Computed values

Compound	Space group	Theory	Remark	Calculated electronic band gap [eV]	lab value
melilite-type Na<sub>2</sub>LiBe<sub>2</sub>F<sub>7</sub>	-	r²SCAN+rVV10	-	8.02	-
orthorhombic Te<sub>2</sub>SO<sub>7</sub>	Pmn2<sub>1</sub>	r²SCAN+rVV10	-	4.06	-
hexagonal BaSn<sub>3</sub>O<sub>4</sub>	P-62c	HSE06 hybrid DFT	-	2.58	-
tetragonal LiBeAs	P4/nmm	G0W0 with spin-orbit coupling	-	1.98	-
trigonal Ca<sub>4</sub>Ta<sub>2</sub>O<sub>9</sub>	P-3c1	G0W0 with spin-orbit coupling	-	7.02	-
orthorhombic BaTi<sub>4</sub>O<sub>9</sub>	Pmmn	DD-RSH-CAM with spin-orbit coupling	-	5.61	band gap = 3.7 eV
orthorhombic Er<sub>4</sub>GeTe<sub>3</sub>	Cmmm	r2SCAN meta-GGA	4f levels left out	0.00	-
tetragonal Cu<sub>2</sub>CdSiSe<sub>4</sub>	I-42m	HSE06 hybrid DFT	-	1.55	-
tetragonal Ca<sub>2</sub>PbSnTe<sub>4</sub>	P4/mmm	HSE06 hybrid DFT	without spin-orbit coupling	0.75	-
monoclinic La<sub>2</sub>SnO<sub>5</sub>	P2<sub>1</sub>/c	HSE06 hybrid DFT	-	3.38	-
trigonal Sc<sub>2</sub>Rh<sub>3</sub>Zn	P-3m1	r2SCAN meta-GGA	-	0.00	-
orthorhombic YAlSe<sub>3</sub>	Pnma	HSE06 hybrid DFT	-	1.31	-
tetragonal Rb<sub>2</sub>KScF<sub>6</sub>	-	HSE06 hybrid DFT	-	8.83	-
Ca4ZrTi3Ge4O20	P-1	DD-r²SCANH with spin-orbit coupling	-	5.64	-
CdGeO<sub>3</sub> ilmenite	-	DD-r²SCANH with spin-orbit coupling	-	4.39	-
monoclinic YScNi	P2<sub>1</sub>/m	r2SCAN meta-GGA	-	0.00	-
CaGa2GeN4	I-42m	HSE06 hybrid DFT	-	2.85	-
monoclinic Cu<sub>2</sub>ZnSiSe<sub>3</sub>S	Cm	HSE06 hybrid DFT	-	1.78	-
orthorhombic Li<sub>2</sub>Tl<sub>2</sub>GeTe<sub>4</sub>	Ibam	HSEsol	-	0.86	-
Ba10Ge7O3	P-6m2	r²SCAN+rVV10	-	0.00	-
BaCaPb	Pnma	HSE06 hybrid DFT	-	0.58	-
chalcopyrite MgSnAs<sub>2</sub>	-	evGW0	-	1.50	-
wurtzite CdS	P6<sub>3</sub>mc	HSE06 hybrid DFT	-	2.23	band gap = 2.45 eV (wurtzite, direct)
orthorhombic CdAsP	Pna2<sub>1</sub>	HSEsol	-	1.79	-
B2 SrS	-	r2SCAN meta-GGA	-	2.22	SrS (Fm-3m): band gap = 4.1 eV
monoclinic AgSbCl<sub>4</sub>	P2/c	HSE06 hybrid DFT	-	3.79	-
CdInAsS	P3m1	HSE06 hybrid DFT	-	1.01	-
cubic BaSnO3	Pm-3m	DD-RSH-CAM with spin-orbit coupling	-	3.84	band gap = 3.1 eV (perovskite)
tetragonal Lu<sub>2</sub>CoGa<sub>8</sub>	P4/mmm	r2SCAN meta-GGA	-	0.00	band gap = 0 eV (a metal, no gap)
trigonal K<sub>2</sub>TeO<sub>3</sub>	P-3	DD-r²SCANH with spin-orbit coupling	-	6.71	-
B3 MgSe	-	HSE06 hybrid DFT	-	3.60	band gap = 4.0 eV (zincblende)
orthorhombic TlBr<sub>2</sub>	Pnna	HSE06+D3	-	2.81	-